Simulation summary

With r2SCAN+rVV10, we obtain for Ru2SnZn in P63/mmc, no. 194 a volume of 16.2 Å³/atom. With DFT (r2SCAN), we obtain for TiWC2 in P-6m2 a volume of 10.2 Å³/atom. With DFT (r2SCAN), we obtain for NiSb23O33(OH)3·H2O in P1 a volume of 16.1 Å³/atom. With DFT (r2SCAN), we obtain for Au6Ni11Si in P-3, no. 147 a volume of 13.1 Å³/atom. Calculations on Al2Hg2Li4S9Si in C2, no. 5 with DFT (r2SCAN) yield a volume of 20.9 Å³/atom. Calculations on AgTe6Th2Y in C2/m, no. 12 with r2SCAN+D4 yield a volume of 36.7 Å³/atom. With DFT (r2SCAN), we obtain for SrAl4O7 in C2/c a volume of 13.1 Å³/atom. Measurements on it find a volume of 13.03 Å³/atom (diffraction). With DFT (r2SCAN), we obtain for N35O5Sc39Sr in P4/m, no. 83 a volume of 11.4 Å³/atom. Calculations on Li3BN2 in P42/mnm with DFT (r2SCAN) yield a volume of 9.3 Å³/atom. In experiments on it, the volume is 9.45 Å³/atom (diffraction). With r2SCAN+rVV10, we obtain for N3Na3O in P4/mbm, no. 127 a volume of 13.9 Å³/atom. With DFT (r2SCAN), we obtain for AsMg3N in P63/mmc, no. 194 a volume of 15.2 Å³/atom. With DFT (r2SCAN), we obtain for O4TaTl2 in I4/mmm, no. 139 a volume of 15.5 Å³/atom. Calculations on chalcopyrite MgSb2Sn with r2SCAN+rVV10 yield a volume of 34.3 Å³/atom. With r2SCAN+rVV10, we obtain for BeCdSe2 in I-42d, no. 122 a volume of 21.9 Å³/atom. Calculations on CrFeNiO6Sn in R3, no. 146 with r2SCANh yield a volume of 10.4 Å³/atom. Calculations on Be3N4Y2 in Fmmm, no. 69 with DFT (r2SCAN) yield a volume of 11.0 Å³/atom. With DFT (r2SCAN), we obtain for C2Cr2Nb in Cmcm, no. 63 a volume of 11.0 Å³/atom. Calculations on Bi3Al3Mo2Se13 in P312 (no spin) with HSE06+D3 yield a volume of 22.8 Å³/atom. Calculations on InGaS2 in I4/mcm with r2SCAN+rVV10 yield a volume of 22.4 Å³/atom. Calculations on AlIn2Ni2 in P-3m1, no. 164 with DFT-PBEsol yield a volume of 15.9 Å³/atom. Calculations on CaF6Sr2 in P3112, no. 151 with r2SCAN+rVV10 yield a volume of 15.0 Å³/atom. Calculations on CNb3Si3W2 in P63/mcm, no. 193 with r2SCAN+rVV10 yield a volume of 14.0 Å³/atom. Calculations on GeSi4ThY2 in Amm2, no. 38 with hybrid DFT (HSE06) yield a volume of 20.7 Å³/atom. With DFT (r2SCAN), we obtain for B4Re3 in P63/mmc, no. 194 a volume of 9.9 Å³/atom. Calculations on SO3 in P212121 with DFT (r2SCAN) yield a volume of 14.0 Å³/atom. Measurements on SO3 (Pna21) find a volume of 14.34 Å³/atom (diffraction). Calculations on Fe6O7 in P1, no. 1 with r2SCAN+U+rVV10 yield a volume of 10.8 Å³/atom. Calculations on BaC2Ni in P4/mmm, no. 123 (non-spin-polarized) with DFT (r2SCAN) yield a volume of 21.2 Å³/atom. Calculations on CsTlTe in Pnma with DFT (r2SCAN) yield a volume of 44.0 Å³/atom. With hybrid DFT (HSE06), we obtain for TiSn2 in P6222 a volume of 20.5 Å³/atom. With r2SCAN+rVV10, we obtain for MgHg2ZnSe4 in I-4 a volume of 26.4 Å³/atom. Calculations on Ba4SbI5 in C2/m with HSEsol yield a volume of 49.2 Å³/atom. With r2SCAN+rVV10, we obtain for In20Li4MgSe36Te8Zn11 in C2, no. 5 a volume of 27.9 Å³/atom.